Computed values

| formula | symmetry | system | method | remark | result | experimental value |
|---|---|---|---|---|---|---|
| LiPoO2Br | P21/m | (001) surface, 7.2 Å film | GGA-PBEsol | - | surface formation energy 0.78 J/m² | - |
| Cu2HgSnSe3Te | Cm | neutral Sn vacancy, 32-atom cell | r2SCAN+SOC | - | DOS within ~0.4 eV of EF 0.476 states/eV per atom | - |
| NaCa₃Bi₂H | Immm | (0 1 0) surface plane, thickness t = 9.4 Å | GGA-PBEsol | - | VBM depth below vacuum 2.75 eV | - |
| B₃P₂As | P3m1 | neutral As-site vacancy (V_As), 24-atom cell, μi = μi(pure element) | GGA-PBEsol | - | defect formation enthalpy ΔHf 4.93 eV | - |
| Cd3Zn2Se2Te3 | R3m | (11-20) surface, 6.5 Å film | r²SCAN | - | calculated Eg^dir 1.918 eV | - |
| AgC4N3 | Ima2 | Hf substituting for Ag, 1 in 4 | DFT-LDA | - | total magnetization of the cell 0.998 Bohr magnetons; largest atomic spin magnetic moment 0.270 Bohr magnetons | - |
| Ag₈Sb | I4/mmm | (1 1 0) surface plane, thickness t = 12.3 Å | r²SCAN | - | surface formation energy 1.10 J/m² | - |
| Cu₂ZnGeS₂Se₂ | Fmm2 | neutral S-site vacancy (V_S), 32-site supercell | B1WC | - | calculated largest energy gap near the Fermi level 1.085 eV; calculated occupied-unoccupied gap 1.085 eV | Cu2ZnGeS2Se2 (alloy, I-4): band gap = 1.69 eV (film, external quantum efficiency edge) |
| Ag₂Al | P4/nmm | (1 0 0) surface plane, thickness t = 10.0 Å | GGA-PBEsol | doubtful | DOS within ~0.2 eV of EF 0.355 states/eV per atom | - |
| spinel MgV₂O₄ | - | Cr dopant on a Mg site (Cr_Mg), 1 out of 4 | PBEsol+DMFT | not the ground state | max. long-lived d moment (PM state) 3.796 Bohr magnetons; instantaneous d-shell moment (maximum over sites) 3.865 Bohr magnetons | - |
| SrZn₂In | R3m | (11-20) surface plane, thickness t = 8.8 Å | GGA-PBEsol | - | surface formation energy 0.78 J/m² | - |
| Cd₃HgS₂Te₂ | P3m1 | (11-20) surface plane, thickness t = 8.7 Å | r2SCAN+D3(BJ) | doubtful: it includes the strain energy of another functional's geometry | surface formation energy 0.30 J/m² | - |
| SiO2 | Ibam | Sn substituting for Si (site 2 of 2), 1 in 12 | CAM-B3LYP | - | calculated largest energy gap near the Fermi level 9.445 eV; calculated occupied-unoccupied gap 9.445 eV | undoped SiO2 (phase not stated): band gap = 9.0 eV (300 K) |
| V₂W₇ | P-3m1 | Re dopant on a W site (Re_W) (next to 1 V and 7 W), 1 out of 28 | SCAN | - | DOS within ~0.4 eV of EF 0.410 states/eV per atom | - |
| Sr₂AlGeAs | P2₁/m | - | LAK | - | CBM effective mass 0.43 m0 | - |
| CuCd2GaS4 | Cm | (010) surface, 3.9 Å film | HSE | - | calculated Eg^dir 2.675 eV | - |
| La₂H₅ | I4₁/amd | - | GGA-PBEsol | - | formation energy from the elements -0.67 eV atom⁻¹ | - |
| FeCo₄Ni | P3m1 | (11-20) surface plane, thickness t = 7.4 Å | r²SCAN | doubtful: two programs disagree under PBEsol | DOS within ~0.2 eV of EF 0.758 states/eV per atom | - |
| ZnSe | P42/mnm | - | GGA-PBEsol | - | volume per atom 23.5 A^3/atom | ZnSe (F-43m): volume = 22.76 Å³/atom (diffraction) |
| Y₆CSe₅ | C2/m | (0 1 0) surface plane, thickness t = 11.9 Å | PET-OMat-S (machine-learned potential) | - | surface formation energy 0.64 J/m² | - |
| Y4ZnGa3 | Imm2 | - | GGA-PBEsol | - | formation energy from the elements -0.59 eV atom⁻¹ | - |
| Pt₃Ga | I4/mcm | (1 0 1) surface plane, thickness t = 6.7 Å | r²SCAN | - | DOS within ~0.2 eV of EF 0.795 states/eV per atom | - |
| LiMgLa₂Rh₂Si₄ | C222 | - | HSE | - | vt (polycrystal) 3.097 km s⁻¹; ΘD (elastic) 390.7 K | - |
| Ag₄Au₄Sn | Imm2 | - | MS-B86bl | - | volume per atom 17.7 A^3/atom | - |